Computed values

According to PBEsol, TiS2 (#60) has a V/N of 18.2 Å3/atom. In the lab, TiS2 (C2/m) shows a volume of 39.12 Å³/atom (diffraction).